Computed values

Q: What does r2SCAN meta-GGA give for SeO2 (P42/mbc)?
A: The lattice constant a is 8.452 Å and the lattice constant c is 5.096 Å.
Experimentally, it has a = 8.353, c = 5.051 Å (tetragonal).

Task: estimate the PBE0 result for wurtzite cadmium sulfide (P63mc, hexagonal).
Answer: volume 25.4 Å³ per atom
Experiment gives CdS (P63mc) a volume of 25.12 Å³/atom (diffraction).

Task: estimate the DFT-LDA result for pyrophanite (MnTiO3) (R-3).
Answer: volume 10.1 Å³ per atom
When it is measured, the volume is 10.89 Å³/atom (diffraction).

Task: estimate the PET-MAD (a learned potential that was trained on r2SCAN), at its own relaxed structure and not DFT's result for rubidium metaborate (R-3c, rhombohedral).
Answer: volume 16.1 Å³ per atom
Measurements on RbBO2 (R-3c) find a volume of 16.12 Å³/atom (293 K, diffraction).

Task: estimate the BEEF-vdW result for rubidium tetrachlorocuprate (Cmce, orthorhombic).
Answer: lattice constant a 16.006 Å, lattice constant b 7.384 Å and lattice constant c 7.382 Å
When it is measured, a = 15.534, b = 7.197, c = 7.187 Å (diffraction, on the paper's own axes).

Q: What does HSE06 hybrid DFT give for C15 HfCo2?
A: The spin moment of Hf is 0.33 μB and the spin moment of Co is 2.02 μB.

Task: estimate the SCAN result for Ru2MnGe (Fm-3m).
Answer: formation energy -0.39 eV per atom

Task: estimate the HSE06 hybrid DFT result for B2 TiCo (Pm-3m).
Answer: formation energy -0.46 eV per atom
As measured, it has a formation enthalpy of -82.6 kJ/mol (298 K, direct synthesis calorimetry).